We ran HSE06 hybrid DFT on PdAu₂Zn₂ in R3̄m (at 4.5 GPa) and found that its calculated energy gap is 0.00 eV.

When Cu₃AlGa₂O₆ in C2/m is calculated with DFT (PBEsol), the heat of formation is -1.62 eV/atom.

We ran mBEEF on Ti₄MoWC₄ in Pm and found that its density of states within about 0.2 eV of the Fermi energy is 0.287 states/eV per atom.

We ran MACE-MPA-0 (machine-learned potential) on TlHIBr in Ima2 and found that its modulus of rigidity (Hill average) is 4.62 GPa, its Young's modulus (Voigt–Reuss–Hill average) is 12.01 GPa, its highest Gamma-point phonon wavenumber of the calculated cell is 1386 cm⁻¹, its mixing energy relative to TlHBr₂ and TlHI₂ in the I4/mcm structure is -13.99 meV/atom, its VRH Poisson's ratio is 0.299 and its longitudinal wave speed c_L in a polycrystal is 1.785 km/s.

We ran DFT (PBEsol) on Sr₄AgAu₃P₂Sb₂ in Imm2 and found that its bulk modulus is 60 GPa.

When Au4Pd3 in I4/mmm (on the lattice of Au4Cu3) is calculated with SevenNet-l3i5 (machine-learned potential) (remark: without LO-TO splitting), the highest Γ-point phonon frequency is 210 cm⁻¹.

When Hf₃Sn₂SSe₉ in P3m1 is calculated with vdW-DF2, the harmonic mean of the directional hole effective masses is 0.344 mₑ.

We ran PET-OMat-S+D3(BJ) (machine-learned potential) on Li2CdGeSe2Te2 in Fmm2 (-1% biaxial strain in the (010) plane) and found that its frequency of the lowest Γ-point optical mode (negative values denote imaginary frequencies) is 35.40 cm⁻¹.

When AlB₄N₅ in Imm2 (at 3 GPa) is calculated with DFT (PBEsol), the volume per atom is 6.6 Å3/atom.

When Na₂MgI₄ in I4/mmm is calculated with r2SCAN meta-GGA, the ρ is 3.542 g cm⁻³, the mean NN distance is 2.920 Å, the a is 5.825 Å, the unit-cell edge length c is 15.97 Å and the mean bond length between the Na site and its 9 nearest neighbours is 3.794 Å.

When AgGa₄AlSe₈ in P4̄2m is calculated with HISS+SOC, the frequency of the lowest Γ-point optical mode (negative values denote imaginary frequencies) is 43.97 cm⁻¹.

We ran BEEF-vdW on Zr3CoNi2Zn3 in P-62m and found that its volume per atom is 15.9 Å3/atom.

When 2H-ScCuO2 in P63/mmc (at 7.5 GPa) is calculated with DFT (PBEsol), the frequency of the lowest Γ-point optical mode (negative values denote imaginary frequencies) is 36.13 cm⁻¹.

We ran HSE06 hybrid DFT on TaTi₂SiC₄ in P3m1 (-0.8% uniaxial strain along [0001]) and found that its volume per atom is 12.5 Å3/atom.

We ran DFT (PBEsol) on Zr2Mg in I4/mmm and found that its intrinsic resistivity at 300 K is 26.8 μΩ-cm.

When MgHgS₂ in Pmc2₁ is calculated with r2SCAN meta-GGA, the heat of formation is -0.94 eV/atom.

When Zr₃V₃C₅N in P4/mmm is calculated with r2SCAN meta-GGA, the heat of formation is -0.73 eV/atom.

When SrPd2P4 in I4/mmm is calculated with r²SCAN-L, the heat of formation is -0.62 eV/atom.

We ran r²SCAN+rVV10 on tin monoselenide in P3m1 (-2.4% biaxial strain in the (0001) plane) and found that its relative change in the (0001) interplanar spacing is 3.149 %.

We ran DFT (PBEsol) on Al4SiGe3P4 in Cm and found that its volume per atom is 21.1 Å3/atom.

When Al₂InGa in P4/mmm is calculated with rVV10, the heat of formation is 0.15 eV/atom.

When Ta₂WSnSe₈ in P3m1 is calculated with DFT-LDA, the heat of formation is -0.53 eV/atom.

When La₂YNi₂ in Cmmm is calculated with MACE-MPA-0 (machine-learned potential) (remark: without LO-TO splitting), the highest Γ-point phonon frequency is 136 cm⁻¹.

We ran PBEsol+DMFT on titanium orthosilicate in I4̄ and found that its largest long-lived d-shell local moment in the paramagnetic state is 0.007 μ_B and its maximum instantaneous local moment of a d shell is 1.202 μ_B.

We ran r²SCAN+rVV10 on BaCrF₆ in R3̄m (+0.5% biaxial strain in the (0001) plane) and found that its largest on-site spin moment is 1.780 μ_B, its strain energy is 0.345 meV/atom and its average in-plane normal stress (+ tensile, − compressive) is 0.725 GPa.

We ran HSE12s on BaZn₃O₄ in Cmmm and found that its volume per atom is 15.5 Å3/atom.

When RbKP2F8 in C2 is calculated with PET-MAD-S 1.6 (machine-learned potential), the frequency of the lowest Γ-point optical mode (negative values denote imaginary frequencies) is 41.99 cm⁻¹.

We ran HSE06 hybrid DFT on In₃AlP₄ in I4̄2m and found that its calculated direct gap E_g,dir is 2.006 eV. In the lab, In3AlP4 (alloy, P63mc) shows a band gap of 2.05 eV (nanostructure, 300 K, cathodoluminescence).

We ran WC on InAl₃AsSb₃ in Cm and found that its harmonic mean of the directional hole effective masses is 0.134 mₑ.

When Sc6Al2O in Fm-3m is calculated with MACE-MPA-0 (machine-learned potential), the heat of formation is -0.93 eV/atom.

We ran SOGGA on CaPd₂Ag₄ in I4/mmm (remark: without LO-TO splitting) and found that its highest Γ-point phonon frequency is 234 cm⁻¹.

When MgVN2 in R-3m is calculated with WC (remark: doubtful: it includes the strain energy of another functional's geometry), the heat of formation is -1.06 eV/atom.